compound	symmetry	observed	functional	remark	result
trigonal CNTaZr	P3m1, trigonal	-	MACE-MPA-0 (machine-learned potential)	-	G_H 152.3 GPa; VRH-averaged elastic modulus E 387.2 GPa; elastic tensor component C11 525.9 GPa; elastic tensor component C12 189.2 GPa; elastic tensor component C13 147.5 GPa; elastic tensor component C33 517.6 GPa
hexagonal Co6MoSi6	P6/mmm, hexagonal	-	PET-OMat-S (machine-learned potential)	-	G_H 135.5 GPa; VRH-averaged elastic modulus E 335.6 GPa; elastic tensor component C11 361.6 GPa; elastic tensor component C12 99.58 GPa; elastic tensor component C13 134.4 GPa; elastic tensor component C33 495.6 GPa
trigonal GePb2SiSn2	P3m1, trigonal	-	PET-OMat-S (machine-learned potential)	-	G_H 17.08 GPa; VRH-averaged elastic modulus E 44.43 GPa; elastic tensor component C11 59.47 GPa; elastic tensor component C12 25.45 GPa; elastic tensor component C13 23.99 GPa; elastic tensor component C33 69.09 GPa
orthorhombic AsO5V	Pmn21, orthorhombic	-	MACE-MPA-0+D3(BJ) (machine-learned potential)	-	G_H 28.33 GPa; VRH-averaged elastic modulus E 72.44 GPa
monoclinic CdIn2S2Se2	C2, monoclinic	-	MACE-MPA-0+D3(BJ) (machine-learned potential)	-	G_H 15.89 GPa; VRH-averaged elastic modulus E 41.39 GPa; highest Γ-point phonon frequency of the simulation cell 300.2 cm^-1; mixing energy relative to CdIn2Se4 and CdIn2S4 in the I-4 structure 4.600 meV atom⁻¹; Poisson's ratio (Hill) 0.303; polycrystalline longitudinal elastic wave velocity v_l 3.370 km/s
zinc-blende AlAs	F-43m, cubic	shear modulus = 42.4 GPa, Young's modulus = 116 GPa, C11 = 119.3 GPa (zinc blende, 300 K), C12 = 57.2 GPa (zinc blende, 300 K), C44 = 59.5 GPa (zinc blende, 300 K), Poisson's ratio = 0.27	PBEsol	-	G_H 39.32 GPa; VRH-averaged elastic modulus E 99.87 GPa; elastic tensor component C11 107.9 GPa; elastic tensor component C12 54.60 GPa; elastic tensor component C44 51.01 GPa; Poisson's ratio (Hill) 0.270
tetragonal ordered Sn0.5Si0.5C	P-4m2, tetragonal	-	PBEsol	-	G_H 122.2 GPa; VRH-averaged elastic modulus E 297.2 GPa; mixing energy relative to SiC and SnC in the F-43m structure 98.81 meV atom⁻¹; Poisson's ratio (Hill) 0.216; polycrystalline longitudinal elastic wave velocity v_l 7.830 km/s; speed of sound (shear waves, polycrystal) 4.711 km/s
cubic perovskite O3SrTi	-	shear modulus = 115 GPa, Young's modulus = 267 GPa, C11 = 316 GPa (cubic perovskite), C12 = 102.5 GPa (cubic perovskite, single crystal, 295 K), C44 = 120.8 GPa (cubic perovskite, single crystal, 295 K, resonant ultrasound spectroscopy), Poisson's ratio = 0.237	LDA	-	G_H 128.1 GPa; VRH-averaged elastic modulus E 317.5 GPa; elastic tensor component C11 386.6 GPa; elastic tensor component C12 111.3 GPa; elastic tensor component C44 122.1 GPa; Poisson's ratio (Hill) 0.239
monoclinic Al3AsP2	Cm, monoclinic	-	SevenNet-0+D3(BJ) (machine-learned potential)	-	G_H 30.92 GPa; VRH-averaged elastic modulus E 83.15 GPa
monoclinic Al2GaInN2P2	Pm, monoclinic	-	PBE	doubtful	G_H 55.21 GPa; VRH-averaged elastic modulus E 140.9 GPa; Poisson's ratio (Hill) 0.276; Vickers hardness predicted by an empirical model 8.337 GPa; polycrystalline longitudinal elastic wave velocity v_l 6.588 km/s; speed of sound (shear waves, polycrystal) 3.666 km/s
monoclinic Al3Ga3N2P4	Cm, monoclinic	-	PET-OMat-S (machine-learned potential)	-	G_H 51.93 GPa; VRH-averaged elastic modulus E 130.8 GPa; Poisson's ratio (Hill) 0.259; Vickers hardness predicted by an empirical model 7.841 GPa
cubic CN3Nb4	Pm-3m, cubic	-	PET-OMat-S (machine-learned potential)	-	G_H 112.9 GPa; VRH-averaged elastic modulus E 297.9 GPa; highest Γ-point phonon frequency of the simulation cell 505.6 cm^-1
rhombohedral Co3PtSi4	R3, rhombohedral	-	PET-OMat-S (machine-learned potential)	-	G_H 75.15 GPa; VRH-averaged elastic modulus E 201.0 GPa; elastic tensor component C11 306.2 GPa; elastic tensor component C12 154.4 GPa; elastic tensor component C13 146.5 GPa; elastic tensor component C33 348.2 GPa
cubic AlN	F-43m, cubic	AlN (P63mc): shear modulus = 127 GPa (typical polycrystalline ceramic, density 3.23 g/cm3), Young's modulus = 308 GPa (ceramic, 298 K, dense)	PET-OMat-S (machine-learned potential)	-	G_H 125.8 GPa; VRH-averaged elastic modulus E 309.1 GPa; elastic tensor component C11 290.1 GPa; elastic tensor component C12 139.9 GPa; elastic tensor component C44 177.6 GPa; highest Γ-point phonon frequency of the simulation cell 693.2 cm^-1
monoclinic GaIn2Sb3	Pm, monoclinic	-	MACE-MPA-0 (machine-learned potential)	-	G_H 19.71 GPa; VRH-averaged elastic modulus E 51.37 GPa; Poisson's ratio (Hill) 0.303; Vickers hardness predicted by an empirical model 2.976 GPa; polycrystalline longitudinal elastic wave velocity v_l 3.587 km/s; speed of sound (shear waves, polycrystal) 1.907 km/s
InGaAl2Sb4	P222	-	MACE-MPA-0 (machine-learned potential)	doubtful: the cell is unstable against strain in DFT	G_H 11.94 GPa; VRH-averaged elastic modulus E 33.08 GPa; Poisson's ratio (Hill) 0.385
hexagonal ordered InTe0.5Se0.5	P63mc, hexagonal	-	MACE-MPA-0+D3(BJ) (machine-learned potential)	-	G_H 10.68 GPa; VRH-averaged elastic modulus E 28.01 GPa; elastic tensor component C11 49.79 GPa; elastic tensor component C12 19.19 GPa; elastic tensor component C13 12.20 GPa; elastic tensor component C33 39.18 GPa
cubic OS3Zn4	P-43m, cubic	-	PBEsol+D3	-	G_H 34.05 GPa; VRH-averaged elastic modulus E 92.20 GPa; mixing energy relative to ZnO and ZnS in the F-43m structure 68.90 meV atom⁻¹; Poisson's ratio (Hill) 0.354; polycrystalline longitudinal elastic wave velocity v_l 5.750 km/s; speed of sound (shear waves, polycrystal) 2.733 km/s
monoclinic Al6AsP3Sb2	C2, monoclinic	-	PET-MAD-S 1.6 (machine-learned potential)	-	G_H 37.92 GPa; VRH-averaged elastic modulus E 95.35 GPa; highest Γ-point phonon frequency of the simulation cell 390.9 cm^-1; mixing energy relative to Al2PSb and Al2PAs in the P-4m2 structure 8.857 meV atom⁻¹
trigonal As3Br2Ca6Cl	P31m, trigonal	-	PET-OMat-S (machine-learned potential)	-	G_H 7.34 GPa; VRH-averaged elastic modulus E 20.45 GPa; highest Γ-point phonon frequency of the simulation cell 236.6 cm^-1; mixing energy relative to Ca2AsCl and Ca2AsBr in the P3m1 structure 1.934 meV atom⁻¹; Poisson's ratio (Hill) 0.392
monoclinic NP3W2	Cm, monoclinic	-	PBEsol	-	G_H 93.25 GPa; VRH-averaged elastic modulus E 241.5 GPa; highest Γ-point phonon frequency of the simulation cell 688.9 cm^-1; mixing energy relative to WN2 and WP2 in the P-6m2 structure 166.3 meV atom⁻¹; Poisson's ratio (Hill) 0.295; polycrystalline longitudinal elastic wave velocity v_l 5.905 km/s
rhombohedral Al2GaInSe6	R3, rhombohedral	-	PET-OMAD-S (machine-learned potential)	-	G_H 27.94 GPa; VRH-averaged elastic modulus E 74.33 GPa; highest Γ-point phonon frequency of the simulation cell 297.0 cm^-1; mixing energy relative to InAlSe3 and GaAlSe3 in the R3c structure 2.625 meV atom⁻¹
monoclinic Al3Ga2InP2Sb4	C2, monoclinic	-	PET-MAD-S 1.6 (machine-learned potential)	-	G_H 31.81 GPa; VRH-averaged elastic modulus E 80.40 GPa; highest Γ-point phonon frequency of the simulation cell 374.7 cm^-1; mixing energy relative to In2GaPSb2 and Al2GaPSb2 in the I-4m2 structure 2.238 meV atom⁻¹; Poisson's ratio (Hill) 0.264; Vickers hardness predicted by an empirical model 4.803 GPa
TiMo3CN3	P3m1	-	PET-MAD-S 1.6 (machine-learned potential)	-	G_H 158.4 GPa; VRH-averaged elastic modulus E 396.8 GPa; elastic tensor component C11 451.3 GPa; elastic tensor component C12 158.2 GPa; elastic tensor component C13 163.7 GPa; elastic tensor component C33 539.4 GPa